Calculated properties

Calculations on TiSnS4 (space group No. 74) ((001) in-plane biaxial strain of -4.5%) with PET-OMAD-S (machine-learned potential) yield a volume of 19.9 Å³ per atom. Calculations on TiWO5 (space group No. 107) (under 8 GPa pressure) with r2SCAN meta-GGA yield a volume of 16.5 Å³ per atom. Calculations on Sn2CTe6 (space group No. 21) (under 1 GPa pressure) with r2SCAN meta-GGA yield a volume of 41.8 Å³ per atom. With MACE-MPA-0 (machine-learned potential), we obtain for TaVN2 (space group No. 164) a volume of 10.0 Å³ per atom. Calculations on ordered In0.5Ga0.25Al0.25P (space group No. 160) with GFN1-xTB (tight binding) yield a volume of 23.9 Å³ per atom. Calculations on 413 MAX phase Ti4AlN3 (uniaxial strain ∥ [0001]: -1.5%) with PET-MAD-S 1.6+D3(BJ) (machine-learned potential) yield a volume of 11.0 Å³ per atom. As measured, unstrained Ti4AlN3 (P63/mmc) has a volume of 11.33 Å³/atom (diffraction). With r2SCAN meta-GGA, we obtain for Mg4As2Se (space group No. 187) a volume of 27.1 Å³ per atom. With r²SCAN+D3(BJ), we obtain for ordered WS0.75Te1.25 (space group No. 6) (uniaxial strain ∥ [010]: -1%) a volume of 23.8 Å³ per atom. Calculations on NbWO4 (space group No. 119) (uniaxial strain ∥ [100]: +1.5%) with DFT-LDA yield a volume of 10.9 Å³ per atom. With WC, we obtain for Sb4P3I3 (space group No. 6) (under 1 GPa pressure) a volume of 28.3 Å³ per atom. Calculations on ordered Ga0.5Al0.5Sb0.25P0.25As0.5 (space group No. 39) with WC yield a volume of 23.7 Å³ per atom. With rSCAN, we obtain for BAlAsSb (space group R3m) a volume of 21.2 Å³ per atom. With PET-MAD-S 1.6 (machine-learned potential), we obtain for copper gallium disulfide (space group No. 156) ((0001) in-plane biaxial strain of -3%) a volume of 18.0 Å³ per atom. When unstrained CuGaS2 (I-42d) is measured, the volume is 18.72 Å³/atom (diffraction). With DFT (PBE), we obtain for Li6Hf2O7 (space group No. 15) a volume of 10.4 Å³ per atom. Calculations on AlGaHfMoO8 (space group No. 8) ((010) in-plane biaxial strain of -2.4%) with vdW-DF-C09 yield a volume of 12.0 Å³ per atom. With DFT-LDA, we obtain for B20 RuGe (space group P213) (at 4 GPa) a volume of 13.6 Å³ per atom. With DFT (PBE), we obtain for Sr2LaNbO6 (space group No. 123) a volume of 16.4 Å³ per atom. Calculations on ordered In0.5Al0.5As0.5Sb0.5 (space group No. 156) with revPBE yield a volume of 30.5 Å³ per atom. Calculations on TiTaRu2 (space group No. 225) (under 3 GPa pressure) with DFT (PBE) yield a volume of 15.1 Å³ per atom. Calculations on ZrSiO4 (space group P-6m2) with WC yield a volume of 23.3 Å³ per atom. In the lab, ZrSiO4 (I41/amd) shows a volume of 10.90 Å³/atom (diffraction). Calculations on PdNi3Ge4 (space group Pm) (-2% uniaxial strain along [100]) with SevenNet-0 (machine-learned potential) yield a volume of 14.4 Å³ per atom. With DFT (PBEsol), we obtain for SnGeTe2 (space group R-3m) a volume of 28.2 Å³ per atom. With r²SCAN+SOC, we obtain for NaLaSn2O6 (space group No. 123) (under 12 GPa pressure) a volume of 12.4 Å³ per atom. With GFN1-xTB (tight binding), we obtain for ordered Si1.5Ge0.5C (space group No. 156) (under 2 GPa pressure) (remark: doubtful: it relaxed to a cell whose proportions differ from the given one's by over 8%) a volume of 14.3 Å³ per atom.